- cadmium metastannate (CdSnO3) (R-3), constrained to the MgSnO3 lattice: HSE06 calculated direct gap E_g,dir 3.675 eV; vs experiment: unstrained CdSnO3 (ilmenite, R-3): band gap 3.07 eV
- Cs3RbCl4 (Im-3m): GGA-PBEsol lowest ω_opt(Γ) (< 0 if imaginary) 31.53 cm-1, average electronic part of the relative permittivity 2.916, long-wavelength index of refraction (isotropic average) 1.708, signed birefringence (n_ε − n_ω) 0.000
- Cu2HfSe3 (C2/m): HSE06 V/N 21.1 Å3/atom
- RhMoO5 (Amm2), at p = 2 GPa: LAK electronic density of states near the Fermi level (within about 0.2 eV) 0.302 states/eV per atom
- Au3NbSe3Te (R3m): HSE06+BSE median photon energy hν for optical transitions 4.355 eV
- SrPbSn2O6 (I-42m), +3% biaxial strain in the (100) plane: LDA hole conductivity effective mass (directional harmonic mean) 1.211 mₑ
- La8Sc2Sb2SeS3 (C2/m): PET-OMat-S (machine-learned potential) (remark: without LO-TO splitting) highest optical phonon frequency at Γ 258 cm-1
- Cu5Li4 (I4/mmm): PET-OMat-S (machine-learned potential) incompressibility 61 GPa
- CrPd2Rh (P4/mmm), constrained to the CrNi2Rh lattice: TM magnetic moment per atom 0.48 μ_B/atom
- C13H9BrN2O2S (P2_1/c): HSE06+D3 calculated E_gap 2.77 eV
- BaPbTeO6 (P312): MACE-MPA-0 (machine-learned potential) lowest ω_opt(Γ) (< 0 if imaginary) 78.11 cm-1
- ZnTlN3O6 (R3): mTASK (remark: doubtful) electron band mass 4.67 mₑ
- HfNbLiCuSn4 (Pmm2): rSCAN electronic density of states near the Fermi level (within about 0.2 eV) 0.229 states/eV per atom
- In2CuMnS4 (Amm2): HSE06 calculated E_gap 0.00 eV
- LaZrN2 (R-3m): r²SCAN electronic density of states near the Fermi level (within about 0.2 eV) 0.265 states/eV per atom, Fermi velocity averaged over the Fermi surface 7.433 10⁵ m/s
- Hg4Zn4SeSTe6 (P1), +2.4% (001) biaxial strain: r²SCAN maximum first-shell bond length around selenium 2.744 angstrom, ε_⊥ (normal to the (001) plane) -2.139 %
- Ti2Pt3 (Cmcm): r²SCAN heat of formation -1.01 eV atom⁻¹
- YGa2 (P6/mmm): GGA-PBEsol density 6.254 g/cm^3, ⟨d_NN⟩ 2.648 angstrom, cell length a 4.161 angstrom, cell length c 4.044 angstrom, mean bond length between the Y site and its 12 nearest neighbours 3.140 angstrom; vs experiment: a = 4.197, c = 4.094 Å (polycrystal, powder X-ray diffraction)
- ScZrTaO6 (P4_2nm): MACE-MPA-0 (machine-learned potential) lowest ω_opt(Γ) (< 0 if imaginary) 58.18 cm-1
- Zr5Mo2 (I4/mmm), constrained to the Nb5Mo2 lattice: vdW-DF-C09 electronic density of states near the Fermi level (within about 0.2 eV) 1.322 states/eV per atom
- TiWGe (P4/nmm): PBEsol+DMFT maximum dynamically screened moment of a d shell in the paramagnetic state 0.135 Bohr magnetons, largest instantaneous d-shell magnetic moment 1.641 Bohr magnetons, effective mass enhancement 1.122
- La3YAl2O9 (P3m1): MACE-MPA-0 (machine-learned potential) lowest ω_opt(Γ) (< 0 if imaginary) -180.6 cm-1
- lithium trisilicate (Li2Si3O7) (Pbcm), -1.6% uniaxial strain parallel to [100]: HSE06 (remark: doubtful) hole conductivity effective mass (directional harmonic mean) 4.628 mₑ
- C2As2Te3 (Pnma): r²SCAN (remark: doubtful: it includes the strain energy of another functional's geometry) heat of formation 0.96 eV atom⁻¹